Simulation summary

According to GGA-PBEsol, Cd4S3Te (P-4m2) (remark: doubtful) has a lattice thermal conductivity κ_L along c at 300 K of 3.144 W/m-K.
At the GGA-PBEsol level, KBrCl2 (P6_3/mmc) shows a formation energy from the elements of -1.13 eV atom⁻¹.
At the GGA-PBEsol level, Sr6ZrO8 (Fm-3m) shows an isotropic shear modulus μ (Hill approximation) of 58.52 GPa, an E_VRH of 145.1 GPa, an elastic constant C11 of 176.7 GPa, an elastic constant C12 of 51.11 GPa and an elastic constant C44 of 55.84 GPa.
At the GGA-PBEsol level, HfZr3N4 (Pmmm) shows a bulk modulus K of 273 GPa.
At the HSE level, MgLaAg2 (R-3m) shows a mean atomic volume of 24.4 Å³ per atom.
At the HSE level, AgTlSe (Pnma) shows a theoretical minimum direct band gap of 1.212 eV.
At the GGA-PBEsol level, BeZnTe2 (I-42d) shows an ε_∞ (isotropic average) of 8.271 and a directionally averaged long-wavelength refractive index of 2.876.
According to rev-vdW-DF2, PSeBr (R3m) (remark: without LO-TO splitting) has a highest-frequency Γ mode without LO–TO splitting of 359 cm⁻¹.
According to PBEsol+D3, CsRbSr2Bi2 (P4mm) has a formation energy from the elements of -0.83 eV atom⁻¹.
According to GGA-PBEsol, Ca3BeN2O (P4/mmm) has a mean atomic volume of 14.0 Å³ per atom.
At the MACE-MPA-0 (machine-learned potential) level, YLuTa2O8 (C2) shows an isotropic shear modulus μ (Hill approximation) of 71.07 GPa, an E_VRH of 185.3 GPa, a largest normal-mode wavenumber at the simulation cell's Brillouin-zone center of 789.3 cm⁻¹, an YTaO4–LuTaO4 mixing energy (C2/c endmembers as reference) of 3.040 meV/atom, a Poisson's ratio (Hill) of 0.304 and a polycrystalline longitudinal elastic wave velocity v_l of 5.460 km/s.
At the r²SCAN level, Hf3NbCN2 (I4mm) shows an a-axis lattice constant of 4.511 Å, a cell parameter along the c axis of 9.097 Å, a mass per unit volume of 11.99 g/cc and an average distance from each atom to its closest neighbor of 2.208 Å.
According to optPBE-vdW, AuIn2Ag2Sb (R-3m) has a mean atomic volume of 25.1 Å³ per atom.
According to r²SCAN, Ba3Zr2SnO9 (P-3m1) (remark: doubtful) has a directionally averaged hole effective mass (harmonic mean) of 1.228 m_0.
According to PET-OMAD-S (machine-learned potential), Y3ScO (Pm-3m) has a mean atomic volume of 22.2 Å³ per atom.
According to r2SCANh, In2AlGaS2Se2 (Pm) (remark: doubtful: it includes the strain energy of another functional's geometry) has an InGaSSe–InAlSSe mixing energy (Pm endmembers as reference) of 3.311 meV/atom.
According to GFN1-xTB (tight binding), GeSn3 (I-42d) has a mean atomic volume of 30.9 Å³ per atom.
According to r²SCAN, NaGeP (P3m1) has a formation energy from the elements of -0.35 eV atom⁻¹.
According to SevenNet-l3i5 (machine-learned potential), Sr2SiF8 (C2/m) (+3% uniaxial strain along [001], other dimensions held) has a lowest Γ-point phonon frequency excluding acoustic modes (imaginary reported as negative) of 78.17 cm⁻¹.
According to GGA-PBEsol, MgCdPb2P4 (I-4) has a lowest Γ-point phonon frequency excluding acoustic modes (imaginary reported as negative) of 51.57 cm⁻¹, a Tr(κ_L)/3 at 300 K of 9.842 W/m-K, a phonon thermal conductivity perpendicular to the c-axis at 300 K of 9.869 W/m-K, a lattice thermal conductivity κ_L along c at 300 K of 9.787 W/m-K and an average lattice thermal conductivity of the isotopically pure crystal at 300 K of 9.975 W/m-K.
At the HSE03+SOC level, ZrTiPd2Cu2In2 (P-4m2) shows a theoretical E_g of 0.00 eV.
At the r²SCAN level, AuSn2Sb (R-3m) shows a mean density of states in a window of roughly ±0.2 eV centred on E_F of 0.419 states/eV per atom and an avg. Fermi velocity v_F of 9.936 10⁵ m/s.
According to SevenNet-l3i5 (machine-learned potential), Ti5In (P-62m) ((0001) biaxial strain, ε = +1%) has a lowest Γ-point phonon frequency excluding acoustic modes (imaginary reported as negative) of 62.74 cm⁻¹.
According to GW (G0W0@r2SCAN), CdSiO3 (Ibam) (at the lattice parameters of ZnSiO3) has a theoretical minimum direct band gap of 4.772 eV. Experimentally, unstrained CdSiO3 (P21/c) has a band gap of 5.1 eV (powder, 10 K, synchrotron UV-VUV luminescence excitation edge).
According to HSE, Mg2C (Fm-3m) (+1.5% biaxial strain in the (110) plane) has a theoretical minimum direct band gap of 2.078 eV.
According to HSE, CoGe2 (Cmce) ((100) biaxial strain, ε = +3%) (remark: without LO-TO splitting) has a highest-frequency Γ mode without LO–TO splitting of 283 cm⁻¹.
At the GGA-PBEsol level, Heusler Co2MnGa ((111) biaxial strain, ε = +2%) (remark: without LO-TO splitting) shows a highest-frequency Γ mode without LO–TO splitting of 275 cm⁻¹. Measurements on Co2MnGa (Fm-3m) find a highest zone-centre phonon of 260 cm⁻¹ (film, room-temperature infrared reflectance and transmittance).
According to r2SCAN+SOC, Rb3Na3As2 (R-3m) has a mean atomic volume of 37.5 Å³ per atom.
At the r²SCAN level, Sc3GaN4 (I4/mmm) (P = 10 GPa) shows a lowest Γ-point phonon frequency excluding acoustic modes (imaginary reported as negative) of 120.7 cm⁻¹.
According to HSE, SrTaP2O8 (C2/m) ((001) biaxial strain, ε = +2%) has a theoretical E_g of 0.00 eV.
At the r²SCAN level, AgCuIn2Se4 (I-4) shows a formation energy from the elements of -0.54 eV atom⁻¹.
According to HSE, Ba3Ca3Bi2SbH3 (R32) (at 2 GPa) has a mean atomic volume of 27.6 Å³ per atom.